DFT results

According to DFT (LDA), orthorhombic Sc₃Ir₂Cu (#65) has an electronic density of states near the Fermi level (within about 0.4 eV) of 0.534 states/eV per atom.
According to rVV10, the neutral Ta vacancy (Vac_{Ta}) (site 2 of 2) in trigonal Ta₂WVS₈ (#156) (supercell of 36 atoms) has a mean outward relaxation of the nearest neighbours around the defect of -0.022 Å and a displacement d_max of the most displaced host atom of 0.049 Å.
At the DFT-PBEsol level, a (101)-oriented surface of tetragonal CaLaCo₄As₄ (#123) (7.4 Å thick film) shows a theoretical Eg of 0.0 eV.
According to DFT (LDA), the (11-20) surface of Ba2PtAl (R3m) (4.4 Å film) has a workfunction of 2.7 eV.
At the HISS level, a (100)-oriented surface of tetragonal PbCdZn₂Se₄ (#82) (15.3 Å thick film) shows a theoretical lowest direct band-gap energy E_dir of 2.475 eV.
According to PET-MAD-S 1.6 (machine-learned potential), monoclinic Sc₆As₂SeS (#6) has an isotropic aggregate VS of 3.229 km/s and a ΘD (elastic) of 386.7 K.
According to DFT (r2SCAN), a (101)-oriented surface of tetragonal Zr₄PtGa (#124) (8.4 Å thick film) has a mean nearest-neighbour (NN) spacing of 2.747 Å, a slab thickness d between the centres of the outermost atoms of 6.807 Å and a min. internuclear distance of 2.617 Å.
According to r2SCAN+SOC, trigonal HfZr₂MoN₄ (#156) has an electronic density of states near the Fermi level (within about 0.4 eV) of 0.504 states/eV per atom.
According to DFT-PBEsol, Cu replacing Ir (CuIr) (next to 12 Ir) in hexagonal RuIr₃ (#187) (site fraction 1/27) has an electronic density of states near the Fermi level (within about 0.4 eV) of 1.007 states/eV per atom.
At the DFT (r2SCAN) level, the (100) surface of CaPt2Ga2 (P4/nmm) (6.1 Å film) shows a workfunction of 3.9 eV.
At the optB88-vdW level, N replacing O (NO) (1-fold site) in monoclinic AgCrO₃F (#12) (8.33% N doping) shows a net spin magnetic moment per cell of 1 Bohr magnetons and a highest spin magnetic moment among all atomic sites of 0.349 Bohr magnetons.
At the DFT (LDA) level, a (110)-oriented surface of cubic MnCoPtAl (#216) (8.4 Å thick film) (remark: doubtful) shows a spin polarisation near the Fermi level of -16.32 %.
At the OFR2 level, Ir substituting for Si in TaSi2 (P3112) (1 in 18) (remark: doubtful: it includes the strain energy of another functional's geometry) shows a substitution energy E_sub of 1.1 eV.
At the r2SCAN+rVV10 level, a neutral S interstitial in Pt5S3Se6Te (P3m1) (45-atom cell, from the pure elements) (remark: doubtful: it includes the strain energy of another functional's geometry) shows a defect formation energy of 0.8 eV.
At the hybrid DFT (HSE06) level, a (11-20)-oriented surface of hexagonal NiCo₂Ge₂ (#187) (5.8 Å thick film) (remark: not the ground state) shows a theoretical Eg of 0.0 eV.
At the DFT-PBEsol level, a (001) film of CaIn2Ir4Ge4 (about 13 Å thick (on the ordered crystal's own axes), with Pb for the outermost Ge) shows a workfunction of 4.3 eV.
According to DFT-PBEsol, rhombohedral Mg₄SeTe₃ (#160) has a theoretical lowest direct band-gap energy E_dir of 1.879 eV.
At the PET-OMat-S (machine-learned potential) level, Ge replacing Sb (GeSb) in CaFe₄Sb₁₂ skutterudite (site fraction 1/24) shows a substitution energy E_sub of 0.5 eV.
At the vdW-DF3-opt1 level, a (110)-oriented surface of monoclinic La₂NSeF (#12) (11.4 Å thick film) shows an IP of 4.7 eV.
At the DFT (r2SCAN) level, a (010)-oriented surface of monoclinic WMoSiGe₃ (#8) (8.2 Å thick film) shows a workfunction of 4.8 eV.
At the r2SCAN+SOC level, monoclinic CdC₄N₂H₄Cl₂ (#12) shows an atomic volume of 13 Å^3/atom. In experiments on CdC4N2H4Cl2 (C2/m), the volume is 12.78 Å³/atom (295 K, diffraction).
At the PET-OMat-S (machine-learned potential) level, S replacing Br (SBr) in vacancy-ordered double perovskite cesium hexabromotellurate (#225) (site fraction 1/24) shows a substitution energy E_sub of 1.9 eV.
At the hybrid DFT (HSE06) level, a (100)-oriented surface of monoclinic cesium tetrafluoroantimonate(III) (#5) (3.8 Å thick film) shows an IP of 7.6 eV.
According to optB88-vdW, P replacing As (PAs) in tetragonal Sc₅As₄S (#87) (site fraction 1/16) has an electronic density of states near the Fermi level (within about 0.4 eV) of 0.257 states/eV per atom.
At the r2SCAN+SOC level, the (100) surface of YTe2 (P4/nmm) (15.3 Å film) (remark: doubtful) shows an electronic density of states near the Fermi level (within about 0.2 eV) of 0.290 states/eV per atom.
According to rVV10, Si replacing S (SiS) in 2H-niobium disulphide (site fraction 1/16) has an electronic density of states near the Fermi level (within about 0.4 eV) of 0.499 states/eV per atom.
At the PET-MAD-S 1.6 (machine-learned potential) level, cubic GaMg₃ (#221) shows an atomic volume of 20 Å^3/atom.
At the DFT-PBEsol level, the (110) surface of TiO2-II (Pbcn) (7.0 Å film) shows an IP of 7.5 eV. Experiment gives TiO2 (P42/mnm) an ionisation energy of 8.2 eV ((110) face).
At the DFT (r2SCAN) level, Sb substituting for Se (site 3 of 3) in Cd5ZnS3Se3 (R3) (1 in 12) shows a unit-cell edge length a of 7.240 Å, a c-axis length of 20.75 Å, a mean dopant-site bond length (CN = 4) of 2.731 Å and a volumetric strain based on volume per atom of 0.821 %.
According to DFT (r2SCAN), tetragonal Hf₄NbN₄ (#87) has an atomic volume of 13 Å^3/atom.
At the DFT (r2SCAN) level, tetragonal Sr₄BiP₂ (#122) shows a unit-cell edge length a of 9.627 Å and a c-axis length of 9.507 Å.
According to r2SCAN+rVV10, a (110)-oriented surface of tetragonal V₄MnAl (#123) (4.2 Å thick film) has a workfunction of 4.7 eV.